Simulation summary

PBEsol gives tetragonal CdSnO2 (P4/nmm) (at 3 GPa) a volume of 19 Å³ per atom.
r2SCAN gives orthorhombic TiSi (Cmmm) a volume of 14 Å³ per atom.
PET-OMat-S (machine-learned potential) gives cristobalite-type BAsO4 (-0.75% biaxial strain in the (110) plane) a volume of 12 Å³ per atom. Experiment gives unstrained BAsO4 (I-4) a volume of 11.26 Å³/atom (diffraction).
PBE+D3(BJ) predicts that orthorhombic SnO (Pmn2_1) has a volume of 19 Å³ per atom. Experimentally, SnO (P4/nmm) has a volume of 17.48 Å³/atom (diffraction).
PBEsol predicts that cubic KBaSnNbO6 (F-43m) has a volume of 13 Å³ per atom.
PET-OMat-S (machine-learned potential) gives rhombohedral Ta3WMo3 (R3m) (-0.75% biaxial strain in the (0001) plane) a volume of 17 Å³ per atom.
PET-OMat-S (machine-learned potential) gives TaSiCSn (Pmm2) (at 2.5 GPa) a volume of 17 Å³ per atom.
PBEsol gives hcp Os (at 4 GPa) a volume of 14 Å³ per atom. In the lab, Os (P63/mmc) at ambient pressure shows a volume of 13.98 Å³/atom (diffraction).
rigid-ion Morse (force field) gives GeSiO4 (C2) a volume of 18 Å³ per atom.
rVV10 predicts that AsSb3 (Cm) has a volume of 31 Å³ per atom.
PET-MAD-S 1.6 (machine-learned potential) predicts that tetragonal ordered Mg0.5Zn0.5Te (P-4m2) (+2% biaxial strain in the (001) plane) has a volume of 31 Å³ per atom.
PBEsol predicts that orthorhombic Pt3ZnO6 (Cmmm) (+1.5% uniaxial strain along [100]) has a volume of 11 Å³ per atom.
PBEsol predicts that orthorhombic SiZrO4 (Cmmm) (at 3 GPa) has a volume of 10 Å³ per atom. As measured, SiZrO4 (I41/amd) at ambient pressure has a volume of 10.91 Å³/atom (diffraction).
PBEsol predicts that In3GaP3As (Pmm2) (+2.4% biaxial strain in the (001) plane) has a volume of 25 Å³ per atom.
PBE gives rhombohedral B2NSb (R3m) a volume of 12 Å³ per atom.
EAM (force field) gives CuAl2-type Ta2Ni a volume of 15 Å³ per atom. Experimentally, Ta2Ni (I4/mcm) has a volume of 15.55 Å³/atom (diffraction).